{"formula": "RbK4CuO2Te", "sg": "P4/mmm", "xc": "MACE-MPA-0 (machine-learned potential)", "volume per atom [Å³/atom]": 30.4}
{"formula": "AgAsSr", "sg": "P63/mmc", "xc": "PET-OMAD-S (machine-learned potential)", "volume per atom [Å³/atom]": 24.1, "observed": "volume = 24.55 Å³/atom (diffraction)"}
{"formula": "Br2HgO2Sr2", "sg": "C2/m", "xc": "r2SCAN-L", "volume per atom [Å³/atom]": 23.7}
{"formula": "tetragonal tungstic oxide", "sg": "P4/ncc", "xc": "AM05", "volume per atom [Å³/atom]": 13.6, "observed": "volume = 13.74 Å³/atom (diffraction)"}
{"formula": "HgMg3S2Se2", "sg": "Pmm2", "xc": "DFT-PBEsol", "volume per atom [Å³/atom]": 24.9}
{"formula": "AuIn3Sc4", "sg": "P4/mmm", "xc": "HSEsol", "volume per atom [Å³/atom]": 20.8}
{"formula": "Cu2MgS4Sn", "sg": "I-42m", "xc": "DFT (r2SCAN)", "volume per atom [Å³/atom]": 20.6}
{"formula": "MgS3Zn2", "sg": "P-4m2", "xc": "DFT (r2SCAN)", "volume per atom [Å³/atom]": 20.6}
{"formula": "FrAgCu2Se2", "sg": "C2/m", "case": "-2% biaxial strain in the (010) plane", "xc": "r2SCAN+D3(BJ)", "volume per atom [Å³/atom]": 30.2}
{"formula": "HS2Ta", "sg": "R3m", "xc": "SCAN+rVV10", "volume per atom [Å³/atom]": 15.1}
{"formula": "CoGd3Sn", "sg": "Pm-3m", "xc": "PET-OMat-S (machine-learned potential)", "volume per atom [Å³/atom]": 27.3}
{"formula": "NbS2Ta", "sg": "P-31m", "xc": "hybrid DFT (HSE06)", "volume per atom [Å³/atom]": 15.2}
{"formula": "ClCsF6", "sg": "R-3m", "xc": "hybrid DFT (HSE06)", "volume per atom [Å³/atom]": 19.2}
{"formula": "ZnHgWO4", "sg": "Cc", "xc": "DFT (LDA)", "volume per atom [Å³/atom]": 14.1}
{"formula": "AgCaCuSi2", "sg": "I-4m2", "case": "P = 6 GPa", "xc": "PET-MAD-S 1.6 (machine-learned potential)", "volume per atom [Å³/atom]": 16.6}
{"formula": "AsO6SbSr", "sg": "P312", "xc": "DFT (r2SCAN)", "volume per atom [Å³/atom]": 13.5}
{"formula": "iron thiochromite", "sg": "C2/m", "case": "P = 6 GPa", "xc": "hybrid DFT (HSE06)", "volume per atom [Å³/atom]": 12.8, "observed": "FeCr2S4 (Fd-3m) at ambient pressure: volume = 17.85 Å³/atom (diffraction)"}
{"formula": "rock-salt NaF", "sg": "Fm-3m", "case": "+1.5% biaxial strain in the (111) plane", "xc": "PET-OMat-S+D3(BJ) (machine-learned potential)", "volume per atom [Å³/atom]": 12.6, "observed": "unstrained NaF (Fm-3m): volume = 12.49 Å³/atom (341 K, diffraction)"}
{"formula": "BaEuGe6Ir2", "sg": "Amm2", "xc": "optPBE-vdW", "volume per atom [Å³/atom]": 21.2}
{"formula": "Ir5Ti", "sg": "Cmmm", "xc": "DFT-PBEsol", "volume per atom [Å³/atom]": 14.1}
{"formula": "RuY", "sg": "P63/mmc", "xc": "DFT (LDA)", "volume per atom [Å³/atom]": 21.8}
{"formula": "As2Ga3N", "sg": "P3m1", "case": "+1.2% equibiaxial strain in (10-10)", "xc": "hybrid DFT (HSE06)", "volume per atom [Å³/atom]": 19.1}
{"formula": "AlN2V4Zn", "sg": "P-6m2", "xc": "PET-OMat-S (machine-learned potential)", "volume per atom [Å³/atom]": 11.8}
{"formula": "TiZrSnS6", "sg": "Cm", "case": "-1.6% biaxial strain in the (001) plane", "xc": "r2SCAN+D3(BJ)", "volume per atom [Å³/atom]": 21.4}